Crystal  Symmetry  System  Method  Remark  Result  experiment
MoO12Te3  P4/m, #83  -  HSE06@PBE  -  calculated lowest direct band-gap energy E_dir 2.007 eV  -
O6SnWYb  P4mm, #99  -  PBEsol  doubtful; 4f levels left out  calculated band-gap energy 0.15 eV  -
ordered Ga0.5Al0.5N  P3m1, #156  pressure: 5 GPa  HSE06@PBE  -  calculated band-gap energy 4.31 eV  -
NbSi6C5Ge2  R3m  -  PBEsol  -  DOS within ~0.4 eV of EF 0.310 states/eV per atom  -
zinc-blende CdS  -  -  r2SCAN+rVV10  -  volume 25.1 Å³/atom  volume 24.81 Å³/atom (diffraction)
O6S2Sn  Pa-3, #205  lattice fixed to that of SnSe2O6  PBE  doubtful  calculated band-gap energy 1.40 eV  -
AlBi3N4  P-43m, #215  -  revPBE  -  min. optical phonon freq. at Γ (imag. as negative) -38.36 cm^-1  -
MoSSe3Ti  P3m1, #156  -  PET-OMAD-S (machine-learned potential)  doubtful: it includes the strain energy of another functional's geometry  ΔEf -0.90 eV/atom  -
CuPt-ordered GaP0.5As0.5  -  -  MACE-MPA-0 (machine-learned potential)  -  C44 36.55 GPa; Poisson's ratio (Hill) 0.271; empirically predicted hardness HV 6.081 GPa; polycrystalline longitudinal sound velocity 5.287 km/s; polycrystalline shear wave velocity 2.963 km/s; elastic-constant Debye temperature TD 349.3 K  -
Ge4N4OS  Cm, #8  -  LDA  doubtful  ΔEf -0.60 eV/atom  -
Sc4Fe2InAl  Pmmm  -  revPBE  -  DOS within ~0.2 eV of EF 0.367 states/eV per atom  -
Mo4S4Se3Te  P3m1  +1.5% biaxial strain in the (0001) plane  PBE+D3(BJ)  -  volume 19.4 Å³/atom  -
L12 Ni3Pd  -  -  PBE  -  volumetric mass density 9.694 g/cm^3; average distance from each atom to its closest neighbor 2.577 Å; lattice parameter a 3.644 Å; average Pd-site bond length (12 nearest neighbors) 2.577 Å  -
cubic perovskite I3RbSn  -  -  PBE+SOC  doubtful: the gap is so narrow that the bands may be crossed or inverted  calculated lowest direct band-gap energy E_dir 0.069 eV  -
Si4TiV  Amm2, #38  biaxially strained by +2.4% in the (010) plane  PET-OMat-S (machine-learned potential)  -  volume 14.1 Å³/atom  -
CdO2Pb  P4/mmm, #123  -  HSEsol+SOC  -  calculated band-gap energy 0.00 eV  -
FeCoNi  I4mm  at 8 GPa  PBE  -  ΔV/V0 -3.813 %  -
BrNdO  Cmme, #67  -  PBEsol  -  calculated band-gap energy 0.26 eV  -
BiHf2LiO6  C2/m, #12  -  MACE-MPA-0+D3(BJ) (machine-learned potential)  -  bulk modulus B0 33 GPa  -
AuFeV6  Pm-3, #200  -  SevenNet-l3i5 (machine-learned potential)  -  polycrystalline longitudinal sound velocity 5.333 km/s; polycrystalline shear wave velocity 2.433 km/s; elastic-constant Debye temperature TD 342.4 K  -
B2Co13Nd3  P6/mmm, #191  -  PBE  -  ΔEf -0.15 eV/atom  -
GeO6Ti2  C222, #21  -  PBEsol  doubtful  hole effective mass (harmonic mean over directions) 2.279 m_e  -
Ge2InGaTe5  P3m1  +1% biaxial strain in the (0001) plane  rev-vdW-DF2  doubtful: the k-mesh, or the interpolation on it, may be too coarse  DOS within ~0.2 eV of EF 0.362 states/eV per atom  -
Sr2HfSnO6  P4/m  on the lattice of Sr2HfPbO6  HSE06@PBE  -  calculated lowest direct band-gap energy E_dir 4.837 eV  -
IrNiSi  F-43m, #216  -  PBE  without LO-TO splitting  ω_max(Γ) 255 cm^-1  -
B2 RuTi  -  biaxially strained by +1.6% in the (110) plane  PBEsol  without LO-TO splitting  ω_max(Γ) 228 cm^-1  -
ordered Sn0.25Si0.75  R-3m, #166  -  PBEsol  -  volume 23.3 Å³/atom  -
O6PbSr2Zr  P4/mmm, #123  -  SevenNet-l3i5 (machine-learned potential)  -  ΔEf -2.40 eV/atom  -
CoZnO2  Cm  -2% biaxial strain in the (001) plane  PBEsol  -  volume 11.4 Å³/atom  -
CdHgTe2  P3m1  +2.4% uniaxial strain along [1-100], other dimensions held  PBE  -  E_strained − E_unstrained 3.029 meV/atom; applied uniaxial stress (σ > 0 for tension) 1.203 GPa  -
ordered HfSn0.5Ge0.5O4  Cmmm, #65  biaxially strained by -1.5% in the (010) plane  PBEsol  -  volume 11.3 Å³/atom  -
wurtzite ClCu  -  -  PBE  -  calculated band-gap energy 0.70 eV  ClCu (phase not stated): band gap 3.4 eV (4.2 K, direct)